Simulation summary

Q: What does GGA-PBEsol give for a neutral vacant chromium site in V₆CrGe (vanadium chromium germanide) in Pm3̄, no. 200 (pure-element reservoirs, 32-atom supercell)?
A: The formation enthalpy is 2.89 eV.

Q: What does GGA-PBEsol give for MgCdTe₂ (magnesium cadmium telluride) in C2/m, no. 12?
A: The density of states within about 0.2 eV of the Fermi energy is 0.300 states/eV per atom.

Task: estimate the r2SCAN+rVV10+SOC result for Tl₂Cu₂HfSe₄ (thallium copper hafnium selenide) in C2/m, no. 12 (remark: doubtful: it includes the strain energy of another functional's geometry).
Answer: enthalpy of formation -0.72 eV/atom

Q: What does r2SCAN+SOC give for a neutral vacant iridium site (site 1 of 3) in Y₂Ir₄Ge₃Si in P4̄m2, no. 115 (pure-element reservoirs, 30-atom supercell) (remark: doubtful: it includes the strain energy of another functional's geometry)?
A: The formation enthalpy is 1.45 eV.

Task: estimate the rev-vdW-DF2 result for Na₂InRhSe₄ (sodium indium rhodium selenide) in P2/m, no. 10.
Answer: computed bandgap energy 0.17 eV

Task: estimate the r²SCAN result for a neutral B vacancy in CaLaPt2Ni6B2 in P6/mmm (36-atom cell).
Answer: density of states within about 0.4 eV of the Fermi energy 0.599 states/eV per atom

Task: estimate the r²SCAN result for a selenium atom occupying an iodine lattice site (site 2 of 2) in K₂ScTlI₆ (potassium scandium thallium iodide) in R3, no. 146 (1/24 substitution).
Answer: net spin magnetisation per cell 1 Bohr magnetons and largest local spin magnetic moment μ_spin 0.466 Bohr magnetons

Q: What does HISS give for the (100) surface of V₃C (vanadium carbide) in Pmmn, no. 59 (10.4 Å thick film)?
A: The density of states within about 0.2 eV of the Fermi energy is 0.503 states/eV per atom.

Q: What does HISS give for the (110) surface of HfTi₂Se (hafnium titanium selenide) in Cmcm, no. 63 (9.9 Å thick film)?
A: The density of states within about 0.2 eV of the Fermi energy is 0.345 states/eV per atom.

When RuSi (P213) is measured, the band gap is 0.26 eV (electrical transport).
Task: estimate the AM05 result for FeSi-type RuSi in P213.
Answer: computed largest eigenvalue gap in the neighborhood of the Fermi level 0.224 eV and computed E_gap (HOMO-LUMO) 0.224 eV

Task: estimate the MACE-MPA-0 (machine-learned potential) result for an iodine atom occupying a tellurium lattice site in 1T-HfTe₂ (1/18 substitution) (remark: doubtful: it includes the strain energy of another functional's geometry).
Answer: substitution energy -0.29 eV

When undoped HfO2 (phase not stated) is measured, the band gap is 5.6 eV.
Q: What does DD-PBE0 give for a hydrogen atom occupying an oxygen lattice site (4-fold site) in HfO₂ (hafnium oxide) in Pca2₁, no. 29 (1/16 substitution)?
A: The computed largest eigenvalue gap in the neighborhood of the Fermi level is 3.833 eV, the computed E_gap (HOMO-LUMO) is 1.522 eV, the net spin magnetisation per cell is 1 Bohr magnetons and the largest local spin magnetic moment μ_spin is 0.192 Bohr magnetons.

Q: What does r²SCAN give for a boron atom occupying a carbon lattice site (next to 6 Ti) in Ti₂Mo₂C₃ (titanium molybdenum carbide) in R3̄m, no. 166 (1/12 substitution)?
A: The density of states within about 0.4 eV of the Fermi energy is 0.312 states/eV per atom.

Q: What does PET-OMAD-S (machine-learned potential) give for Pb₄GeTe₅ in R3̄m, no. 166?
A: The volume is 31.8 Å³ per atom.

Q: What does r2SCAN+SOC give for HfZrRuCo in F-43m?
A: The net magnetization is 0.27 μB per atom.

Task: estimate the r²SCAN result for CaPb₁₅Se₁₆ (calcium lead selenide) in Im3̄m, no. 229.
Answer: lattice parameter a 12.34 Å

Task: estimate the r²SCAN result for the (110) surface of Sc₅Pt₄Ga intermetallic in P4/mmm, no. 123 (7.0 Å thick film) (remark: doubtful).
Answer: density of states within about 0.2 eV of the Fermi energy 0.606 states/eV per atom

Task: estimate the CAM-B3LYP result for a zinc atom occupying an aluminum lattice site (site 1 of 3) in Ga₂Al₃N₅ (gallium aluminum nitride) in R3m, no. 160 (1/21 substitution) (remark: doubtful).
Answer: net spin magnetisation per cell 0.000 Bohr magnetons and largest local spin magnetic moment μ_spin 0.088 Bohr magnetons

Q: What does vdW-DF-C09 give for the (100) surface of AgMnO2 in C2/m (10.7 Å film) (remark: not the ground state)?
A: The largest local spin magnetic moment μ_spin is 3.640 Bohr magnetons.

Q: What does GGA-PBEsol give for the (100) surface of Ni₂CuIn intermetallic in I4/mmm, no. 139 (7.7 Å thick film)?
A: The E_vac − E_F is 4.56 eV.

Q: What does SG4 give for the (100) surface of SrAu₂ZnSn intermetallic in I4̄m2, no. 119 (4.4 Å thick film)?
A: The density of states within about 0.2 eV of the Fermi energy is 0.726 states/eV per atom.

Q: What does r2SCAN+D3(BJ) give for HfVBr₆ (hafnium vanadium bromide) in P3̄1m, no. 162?
A: The computed largest eigenvalue gap in the neighborhood of the Fermi level is 1.054 eV and the computed E_gap (HOMO-LUMO) is 1.054 eV.

Q: What does GGA-PBEsol give for the (100) surface of Pb₂CdSeTe₂ in Imm2, no. 44 (8.7 Å thick film)?
A: The electron affinity (EA) is 4.33 eV.

Task: estimate the r²SCAN result for La₂Ir₄Sn₃Ge (lanthanum iridium tin germanide) in P4̄m2, no. 115.
Answer: lattice parameter a 4.455 Å and lattice constant c 10.69 Å

Task: estimate the PBEsol+DMFT result for Zr₃TiN (zirconium titanium nitride) in C2/m, no. 12.
Answer: max. long-lived d moment (PM state) 0.198 Bohr magnetons, maximum equal-time d-shell moment 1.571 Bohr magnetons and m*/m_band 1.076

Task: estimate the HSE06@PBE result for N substituting for O (site 1 of 3) in Rb2MoO4 in C2/m (1 in 16).
Answer: computed largest eigenvalue gap in the neighborhood of the Fermi level 2.909 eV, computed E_gap (HOMO-LUMO) 2.091 eV, net spin magnetisation per cell 1 Bohr magnetons and largest local spin magnetic moment μ_spin 0.265 Bohr magnetons

Task: estimate the PET-OMat-S (machine-learned potential) result for Ti2Rh4Ni2B in I4/mmm.
Answer: bulk modulus 213 GPa

In the lab, bulk AuAl2 (Fm-3m) shows a band gap of 0 eV (a metal, no gap).
Task: estimate the HSE result for the (311) surface of purple plague (AuAl₂) in Fm3̄m, no. 225 (5.4 Å thick film).
Answer: computed bandgap energy 0.00 eV

Task: estimate the HISS result for the (100) surface of YFePdSi2 in I-4m2 (9.9 Å film) (remark: doubtful).
Answer: E_vac − E_F 4.28 eV

Q: What does HSE give for a zinc atom occupying a palladium lattice site in Y₂PdGa intermetallic in P2₁/m, no. 11 (1/8 substitution)?
A: The substitution energy is 1.38 eV.

Q: What does r²SCAN give for a lutetium atom occupying a hafnium lattice site (site 2 of 2) in Hf₃N₄ (hafnium nitride) in C2/m, no. 12 (1/12 substitution) (remark: doubtful: the moment doesn't fit the electron count, so bands are partly filled on this k-mesh)?
A: The net spin magnetisation per cell is 0.624 Bohr magnetons and the largest local spin magnetic moment μ_spin is 0.073 Bohr magnetons.

Task: estimate the r²SCAN result for a boron atom occupying a sulfur lattice site (site 2 of 2) in Y₄CSeS₂ in P2/m, no. 10 (1/8 substitution).
Answer: lattice parameter a 6.718 Å, b-axis lattice constant 3.866 Å, lattice constant c 6.792 Å, average distance from the dopant site to its 6 nearest neighbors 2.710 Å and relative variation of the volume per atom -0.298 %